Computed values

When MnRu2V (P4/mmm, tetragonal) is calculated with GGA-PBEsol, the formation energy per atom is -0.1 eV/atom.
When Ti4Ta4SiGe3 (Amm2) (-2.4% biaxial strain in the (100) plane) is calculated with MACE-MPA-0 (machine-learned potential), the average volume per atom is 17 Å3/atom.
When ordered FeAl1.5Ga0.5 (C2, monoclinic) (+0.5% biaxial strain in the (001) plane) is calculated with GGA-PBEsol, the average volume per atom is 13 Å3/atom.
We ran r²SCAN on dolomite-type B2BaO6Ti (R-3, rhombohedral) (remark: doubtful) and found that its cell length c is 16.42 Å. In experiments on it, a = 5.021, c = 16.384 Å (diffraction).
When BaCuLuSe3 (Cmcm, orthorhombic) is calculated with PET-MAD-S 1.6 (machine-learned potential), the B_0 is 52 GPa.
We ran MACE-MPA-0+D3(BJ) (machine-learned potential) on LuSc3S3O4 (Amm2) and found that its B_0 is 103 GPa.
We ran GGA-PBEsol on V2Ir3In (P4/mmm) and found that its density of states within about 0.2 eV of the Fermi energy is 0.943 states/eV per atom, its G_VRH is 105.5 GPa, its Young's modulus (Voigt–Reuss–Hill average) is 277.4 GPa, its single-crystal elastic constant C11 is 447.6 GPa, its single-crystal elastic constant C12 is 134.3 GPa and its single-crystal elastic constant C13 is 178.7 GPa.
We ran GGA-PBEsol on Au5Sc (P4/mmm, tetragonal) (on the lattice of YAu5) and found that its bulk resistivity at room temperature is 18 uOhm cm.
We ran MS1 on AgAs2AuCs4 (C2/m, monoclinic) and found that its average volume per atom is 38 Å3/atom.
We ran r²SCAN on CSi3 (P3m1, trigonal) (at 15 GPa) (remark: doubtful) and found that its direction-averaged Drude plasma frequency is 5.276 eV, its ω_p (basal plane) is 5.780 eV, its Drude plasma frequency for light polarized along c is 4.085 eV, its direction-averaged ρλ is 13.72 10⁻¹⁶ Ω m², its in-plane ρ_0 × λ (⊥ c) is 11.95 10⁻¹⁶ Ω m² and its bulk resistivity × MFP, c direction is 19.51 10⁻¹⁶ Ω m².
When AlIn2LuSe6 (R3, rhombohedral) is calculated with r2SCAN+SOC, the formation energy per atom is -1.0 eV/atom.
We ran r²SCAN on InKMg2S2Se2 (Fmm2, orthorhombic) and found that its low-frequency dielectric constant is 7.
When lanthanum(III) phosphate (LaPO4) (I41/a, tetragonal) (on the lattice of LaAsO4) is calculated with r²SCAN, the average distance from each atom to its closest neighbor is 1.730 Å and the mean distance between the phosphorus site and the 4 closest atoms is 1.559 Å.
We ran r²SCAN on NaICl2 (C2/c) and found that its calculated VBM–CBM gap is 2.0 eV.
We ran GGA-PBEsol on A15 Mo3Sn (Pm-3n) (-0.8% biaxial strain in the (110) plane) (remark: without LO-TO splitting) and found that its highest Γ-point phonon frequency is 253 cm^-1.
We ran r²SCAN on I2Na6OS (Fm-3m, cubic) and found that its hole effective mass m_h* harmonically averaged over directions is 1.250 mₑ.